Calculations on Ba2ZrTiO6 (Fm-3m) (at 20 GPa) with PBE yield a volume of 12.7 Å³/atom.
Calculations on TeSe (P3221) ((0001) in-plane biaxial strain of -1.6%) with PBE+D3(BJ) yield a volume of 27.3 Å³/atom.
With PBEsol, we obtain for Pt6CoNiSi8 (Cm) (+2% biaxial strain in the (001) plane) a volume of 14.4 Å³/atom.
Calculations on Hg6S5Se (P-4m2) with PBEsol yield a volume of 25.9 Å³/atom.
With MEAM (force field), we obtain for C14 Fe2Nb ((0001) in-plane biaxial strain of -1%) a volume of 13.5 Å³/atom.
Experimentally, PbS (Fm-3m) has a volume of 25.98 Å³/atom (200 K, diffraction). Calculations on galena (PbS) with PBEsol yield a volume of 25.7 Å³/atom.
Experiment gives TiBaO3 (R3m) a volume of 12.85 Å³/atom (diffraction). Calculations on rhombohedral TiBaO3 (R3m) with r2SCAN yield a volume of 13.1 Å³/atom.
With PET-MAD-S 1.6 (machine-learned potential), we obtain for NbSi7C8 (P3m1) ((0001) in-plane biaxial strain of +1.5%) a volume of 11.1 Å³/atom.